First-principles data

- LaGd3O6 (Pm): DFT-r2SCAN largest spin moment on one atom 6.848 μB
- Cr2O3S3 (Cmm2): DFT (LDA) largest spin moment on one atom 2.033 μB
- GdNa3Br6 (R3), ε_[0001] = +0.75%, uniaxial: DFT-PBE largest spin moment on one atom 6.765 μB, energy relative to the unstrained cell 0.080 meV/atom, uniaxial stress, positive in tension 0.138 GPa
- FeRuSr3O7 (I4mm): DFT-r2SCAN largest spin moment on one atom 3.870 μB
- La2TiCo16 (R3m): DFT-PBE largest spin moment on one atom 1.500 μB
- AlMo4Se8 (F-43m): DFT-PBEsol largest spin moment on one atom 0.167 μB
- CrCoO3 (R3c): PBE+U largest spin moment on one atom 2.940 μB
- FeScCl6, ultrathin sheet, biaxially strained in plane by -1%: DFT-PBE largest spin moment on one atom 3.838 μB, energy relative to the unstrained cell 0.891 meV/atom, mean in-plane stress, positive in tension -0.335 N/m
- TiScLa2O6 (Pm): DFT-r2SCAN largest spin moment on one atom 0.499 μB
- SnCrAgO4 (Imma): DFT-r2SCAN largest spin moment on one atom 2.930 μB
- Cr2CuO3 (C2/m), constrained to the CuNi2O3 lattice: DFT-PBEsol largest spin moment on one atom 3.302 μB
- manganese telluride (Cmcm): DFT-r2SCAN (remark: doubtful: it relaxed to a cell whose proportions differ from the given one's by over 8%) largest spin moment on one atom 4.337 μB [lab value: MnTe (hexagonal NiAs type, P63/mmc): ordered moment 4.8 μB (for Mn, neutron diffraction)]
- VCsI3 (P6_3/mmc), ferromagnetic (10-10) planes stacked antiferromagnetically: DFT-r2SCAN largest spin moment on one atom 2.680 μB, energy relative to the ferromagnetic start -0.07 meV per V atom [lab value: VCsI3 (CsNiCl3 type, P63/mmc): ordered moment 1.6 μB (for V, extrapolated to 0 K)]
- Na2H4NiSe2O10 (P-1), biaxial ε_∥ = +1%, (100) plane: r2SCAN0 largest spin moment on one atom 1.797 μB
- LiFeF4 (I41/amd): r2SCANh (remark: not the ground state) largest spin moment on one atom 4.332 μB
- La8NiAl3 (P63mc): DFT-PBE largest spin moment on one atom 0.000 μB
- V2Tl2MnO8 (P4bm): DFT-r2SCAN largest spin moment on one atom 2.530 μB
- Ni2Sr3O5 (Immm), biaxial ε_∥ = -1.2%, (100) plane: DFT-PBE largest spin moment on one atom 0.211 μB, energy relative to the unstrained cell 3.476 meV/atom, mean in-plane stress, positive in tension -3.233 GPa
- La2MnGa10 (I4/mmm): DFT-PBE largest spin moment on one atom 2.660 μB
- MnCdSe2 (Cm), ε_[001] = +1.5%, uniaxial: DFT-PBEsol largest spin moment on one atom 4.144 μB, energy relative to the unstrained cell 0.719 meV/atom, uniaxial stress, positive in tension 0.622 GPa
- chromium(III) oxychloride, ultrathin sheet: DFT-r2SCAN largest spin moment on one atom 2.743 μB
- Ca3MnO4F (Cc): PBE+U largest spin moment on one atom 3.740 μB
- BiCo2AgO4 (P4/nmm): DFT-r2SCAN largest spin moment on one atom 2.550 μB
- Co2AuNaO3 (P2_12_12_1): DFT-r2SCAN largest spin moment on one atom 2.550 μB